Calculated properties

HfSSe (space group P3m1); PBE+D3(BJ); computed electronic band gap: 0.54 eV
HfSnO4 (space group Cmmm), (100) surface, 16.9 Å film; HSE06@PBE; computed electronic band gap: 3.10 eV
Mo2CSi(100) (space group #31), 4.5 Å film; LDA; computed electronic band gap: 0.00 eV
ZrSSe (space group #156); HSE; computed electronic band gap: 1.11 eV; vs experiment: ZrSSe (alloy, P-3m1): band gap 1.32 eV (optical absorption)
ordered Si0.3125Ge0.6875 (space group #6); r2SCAN+rVV10; computed electronic band gap: 0.39 eV
ordered Cd0.5Hg0.5S (space group #156); HSE06@PBE; computed electronic band gap: 1.16 eV
Cd3Sc, (0001) thin film, about 10 Å thick; HSEsol; computed electronic band gap: 0.00 eV
BeTe(110) (space group #216), 9.9 Å film; GGA-PBEsol; computed electronic band gap: 1.42 eV; vs experiment: bulk BeTe (F-43m): band gap 2.8 eV (indirect)
rh-In2O3(0001), 4.9 Å film; HSE06@PBE; computed electronic band gap: 2.54 eV; vs experiment: bulk In2O3 (corundum type, R-3c): band gap 3.0 eV (approximate)
Ge4H, freestanding sheet; HSE; computed electronic band gap: 0.81 eV
B-Nb2O5 (space group #15); HSE06@PBE; computed electronic band gap: 4.56 eV; vs experiment: Nb2O5 (phase not stated): band gap 3.4 eV (approximate)
ZnSnSe2 (space group #160); r2SCAN+D3(BJ); computed electronic band gap: 0.66 eV
KSb2(010) (space group #12), 8.4 Å film; GGA-PBE; computed electronic band gap: 0.38 eV
CdZnTe2 (space group I-42d); HSE06@PBE; computed electronic band gap: 1.52 eV
Ti5Te2Se2(110) (space group #12), 13.4 Å film; GGA-PBEsol; computed electronic band gap: 0.00 eV
Ge4SSeTe2 (space group #6), freestanding sheet, 1 layer; rev-vdW-DF2; computed electronic band gap: 0.77 eV
ordered Ba1.5Sr0.5S3 (space group #44); rSCAN; computed electronic band gap: 1.62 eV
ordered RuGe0.5Si0.5(001) (space group #4), 4.8 Å film; HSE; computed electronic band gap: 0.00 eV; vs experiment: bulk RuGe0.5Si0.5 (alloy, P213): band gap 0.2 eV (electrical transport)
NbTaAsP(100) (space group #44), 6.7 Å film; revPBE; computed electronic band gap: 0.00 eV
Al3Cu2Ir(010) (space group #65), 6.3 Å film; optB88-vdW; computed electronic band gap: 0.00 eV
CaSeO4(001) (space group #88), 11.6 Å film; HSE06@PBE; computed electronic band gap: 5.50 eV
1T-SnSe2 (space group #164), freestanding sheet, 2 layers; HSEsol; computed electronic band gap: 1.26 eV; vs experiment: bulk SnSe2 (P-3m1): band gap 1.0 eV
Pb2OFCl (space group #67); HSE; computed electronic band gap: 3.63 eV
SnGeSb2SeTe4 (space group #8); HSE03; computed electronic band gap: 0.00 eV
GeSiS2O2 (space group C2); GGA-PBE; computed electronic band gap: 2.38 eV
ordered PbS0.5Se0.5(11-20) (space group #156), 7.6 Å film; HSE06@PBE; computed electronic band gap: 2.11 eV; vs experiment: bulk PbS0.5Se0.5 (alloy, Fm-3m): band gap 0.33 eV (300 K)
TiZrHfSe6 (space group #146), freestanding sheet, 1 layer; LDA; computed electronic band gap: 0.00 eV
cubic LiI; HSEsol; computed electronic band gap: 5.27 eV; vs experiment: band gap 6.1 eV (rock salt, mostly low-temperature values)
ZnCd2Te3(100) (space group #119), 9.1 Å film; HSE06@PBE; computed electronic band gap: 2.09 eV
Bi2Pt2ScLu(11-20) (space group #160), 7.0 Å film; GGA-PBE; computed electronic band gap: 0.00 eV
SnO2(0001) (space group #152), 6.3 Å film; HSE; computed electronic band gap: 2.93 eV; vs experiment: bulk SnO2 (tetragonal): band gap 3.6 eV (bulk value)
Li4NH (space group #88); rSCAN; computed electronic band gap: 2.42 eV